formula & symmetry & system & method & remark & result & experiment \\
\hline
InGa5As6 & Pm, No. 6 & Sn atom occupying an As lattice site (site 3 of 6), 4.17% Sn & PBEsol & - & calculated gap between filled and empty levels 0.000 eV & - \\
AlCu2InO4 & P-3m1 & (11-20) surface, 7.8 Å film & PBE & - & mean distance to the nearest neighbour 1.890 Å; distance between the film's outermost nuclei 6.739 Å; shortest distance between two atoms 1.800 Å & - \\
In8P6AsSb & Cm & - & MS2 & doubtful: it includes the strain energy of another functional's geometry & energy of formation -0.20 eV per atom & - \\
RuSbAs & Pmn21, No. 31 & neutral vacancy on the Sb sublattice, under -1% of biaxial strain in the (010) plane (on the ordered crystal's own axes), 24-atom cell & PBE & - & mean outward shift of the defect site's first shell of neighbours 0.155 Å; largest shift of a host atom 0.279 Å & - \\
NaReO4 & I41/a & (001) surface, 8.7 Å film & optB88-vdW & - & ionization potential 8.38 eV & - \\
HfTiO4 & I-4m2 & - & SevenNet-0+D3(BJ) (machine-learned potential) & - & volume 12.8 Å³ per atom & - \\
(010) Ta2VCN2 surface & Amm2, No. 38 & 4.5 Å film & MACE-MPA-0 (machine-learned potential) & - & surface energy 2.97 J/m² & - \\
ordered W0.25Mo0.75S2 & P-6m2, No. 187 & Nb atom occupying a W lattice site, 1 in 4 & MACE-MPA-0+D3(BJ) (machine-learned potential) & - & substitution energy -0.25 eV & - \\
ordered Ga0.5Al0.5N & Pmn21, No. 31 & P atom occupying a N lattice site (next to 3 Al and 1 Ga), 1 in 16 & HSE06 & - & calculated widest gap near the Fermi level 3.758 eV; calculated gap between filled and empty levels 3.758 eV & - \\
(110) MnFe2Ni3 surface & Pmmm, No. 47 & 4.0 Å film & PBEsol & - & work function 4.78 eV & - \\
BeBrCl & Ima2, No. 46 & - & PET-OMAD-S+D3(BJ) (machine-learned potential) & - & energy of formation -1.36 eV per atom & - \\
(001) cotunnite-type BaF2 surface & - & 8.0 Å film & HSE03 & - & electron affinity 0.84 eV & - \\
(100) ordered Ga0.4Al0.6As0.2Sb0.8 surface & Imm2, No. 44 & 8.7 Å film & PBE & - & electron affinity 4.14 eV & - \\
TiNiSi2 & Pmn21 & (100) surface, 9.5 Å film & RPBE & - & work function 4.17 eV & - \\
CaSb2 & Cmcm, No. 63 & - & r2SCAN+D4 & - & density of states within about 0.4 eV of the Fermi level 0.292 states/eV per atom & - \\
(0001) hexagonal TaSi2 surface & - & 6.6 Å film & PW91 & - & work function 4.07 eV & TaSi2 (P6222): work function = 4.71 eV (298 K) \\
BiSb3Se4Te2 & - & two-dimensional (2D) nanosheet & PBE & - & electron affinity 4.81 eV & - \\
CO2 & P6222, No. 180 & - & PBE & - & highest zone-centre vibration of the computed cell 1204 cm⁻¹ & - \\
NbMoGe4 & Pmc21 & neutral Mo vacancy, 24-atom cell & PBE & - & density of states within about 0.4 eV of the Fermi level 0.426 states/eV per atom & - \\
Li4Mg3Bi & Im-3m, No. 229 & - & PET-OMat-S (machine-learned potential) & - & elastic Debye temperature 283.7 K & - \\
SrRuO3 & Imma & K substituting for Sr, 1 in 6 & r2SCAN & - & density of states within about 0.4 eV of the Fermi level 0.232 states/eV per atom; spin polarisation near the Fermi level -72.63 %; net spin moment of the cell 13 μB; largest spin moment on one atom 1.181 μB & - \\
Cd2PCl & - & (11-20) surface slab, about 9 Å thick (on the ordered crystal's own axes), with Sb for the outermost P & PBE & - & electron affinity 4.36 eV & - \\
In3AlGa2S6 & - & two-dimensional (2D) nanosheet & PBE+D3 & doubtful & electron affinity 4.42 eV & - \\
(10-11) R8 Si surface & R-3, No. 148 & 5.8 Å film, hydrogen-capped & PBEsol & - & electron affinity 3.56 eV & - \\
(11-20) B2NP surface & P3m1, No. 156 & 7.2 Å film & r2SCAN & - & electron affinity 3.77 eV & - \\
CdCl2 & R-3m, No. 166 & - & r2SCAN+D3(BJ) & - & mean electron mass 0.38 electron masses & - \\
ScAl3O6 & R3, No. 146 & - & PBEsol & - & calculated band gap 5.13 eV & - \\
Cd2Al4S7O & R3m, No. 160 & - & PBEsol & - & energy of mixing from CdAl2O4 and CdAl2S4 in the Fd-3m structure 81.06 meV/atom & - \\
Pd3P2S8 & P-3m1, No. 164 & two-dimensional (2D) nanosheet, 2 layers & PBEsol & - & ionization potential 6.31 eV & - \\
B2 CoAl & Pm-3m, No. 221 & Mo atom occupying an Al lattice site, 1 in 16 & PBEsol & doubtful & net spin moment of the cell 2.671 μB & - \\
La4SeSO12 & C2 & - & MACE-MPA-0+D3(BJ) (machine-learned potential) & - & energy of formation -2.83 eV per atom & - \\
demicheleite-(Br) (BiSBr) & Pnma & - & HSE06 & - & calculated band gap 2.63 eV & band gap = 1.95 eV (experimental value quoted from Springer Materials) \\